Calculated properties

Ag3In2I5 (space group C2/m) | PET-MAD-S 1.6 (machine-learned potential) | energy of formation: -0.5 eV/atom
CaSnS3 (space group R-3c, rhombohedral) | HSE | energy of formation: -1.0 eV/atom
InGaAlPTe3 (space group Cm) | DFT-LDA | energy of formation: -0.3 eV/atom
SrPt2Au3 (space group P6/mmm, hexagonal) | r2SCAN+SOC | energy of formation: -0.5 eV/atom
A15 Mo3Al (space group Pm-3n) | r²SCAN | energy of formation: -0.3 eV/atom
CsKLi2Cl4 (space group Cmmm, orthorhombic) | r²SCAN | energy of formation: -1.9 eV/atom
GaVO4 (space group I-4) | r²SCAN | energy of formation: -2.3 eV/atom
YScIn2N4 (space group I4/mmm, tetragonal) | PET-OMat-S+D3(BJ) (machine-learned potential) | energy of formation: -0.9 eV/atom
PbMg4Te2Se3 (space group Cm, monoclinic) | rev-vdW-DF2 (remark: doubtful: it includes the strain energy of another functional's geometry) | energy of formation: -0.9 eV/atom
L12 Pd3Au (space group Pm-3m, cubic) | r²SCAN | energy of formation: -0.1 eV/atom
KNa2SbSeS3 (space group Cm, monoclinic) | PET-OMAD-S+D3(BJ) (machine-learned potential) | energy of formation: -0.9 eV/atom
ZrMn4Cu (space group F-43m, cubic) | SevenNet-l3i5 (machine-learned potential) | energy of formation: 0.0 eV/atom
Mg2Pb4S5Se (space group Pmm2) | MACE-MPA-0 (machine-learned potential) | energy of formation: -0.8 eV/atom
MoV (space group Pm-3m, cubic) | RPA@PBEsol (remark: doubtful: it includes the strain energy of another functional's geometry) | energy of formation: -0.1 eV/atom
TaMoCoPt (space group Pmmm) | SCAN+rVV10 | energy of formation: -0.4 eV/atom
YNiGe2 (space group R-3m, rhombohedral) | OFR2 | energy of formation: -0.7 eV/atom
VTaGe4 (space group C2/m, monoclinic) | r2SCAN+SOC | energy of formation: -0.1 eV/atom
Ti4BO (space group P2/m, monoclinic) | GGA-PBEsol | energy of formation: -1.1 eV/atom
Ag2GeSeTe2 (space group Cmc21, orthorhombic) | DFT-LDA (remark: doubtful: it includes the strain energy of another functional's geometry) | energy of formation: 0.0 eV/atom
RbLi2As (space group Fm-3m) | HSE | energy of formation: -0.4 eV/atom
Sr2Hf3S8 (space group C2/m, monoclinic) | DFT-LDA (remark: doubtful: it includes the strain energy of another functional's geometry) | energy of formation: -1.9 eV/atom
Ga2SbTe4 (space group I4/m, tetragonal) | DFT-LDA | energy of formation: -0.1 eV/atom
Ba2Ca2Au4As3P (space group Cm, monoclinic) | HSE | energy of formation: -1.0 eV/atom
BaZnAsH (space group P3m1, trigonal) | MACE-MPA-0+D3(BJ) (machine-learned potential) | energy of formation: -0.8 eV/atom
Mn3FeRh2 (space group P4/mmm, tetragonal) | r²SCAN | energy of formation: -0.2 eV/atom
Ta2IrCo3 (space group R-3m, rhombohedral) | GGA-PBEsol | energy of formation: -0.3 eV/atom
rock-salt gallium nitride (space group Fm-3m, cubic) | WC | energy of formation: -0.3 eV/atom; vs measured: GaN (P63mc): formation enthalpy -130 kJ/mol (a quantity whose measured values have been debated)
K3TeO4Cl (space group P-43m, cubic) | MACE-MPA-0 (machine-learned potential) | energy of formation: -1.7 eV/atom
HfZrIn (space group P4/nmm, tetragonal) | MACE-MPA-0 (machine-learned potential) | energy of formation: -0.1 eV/atom
NiAg4 (space group I4/m, tetragonal) | r²SCAN | energy of formation: 0.2 eV/atom
MnHfF6 (space group Fm-3m, cubic) | GGA-PBEsol | energy of formation: -3.2 eV/atom
CoNi3Mn2 (space group P3m1) | DFT-LDA (remark: doubtful: it includes the strain energy of another functional's geometry) | energy of formation: 0.2 eV/atom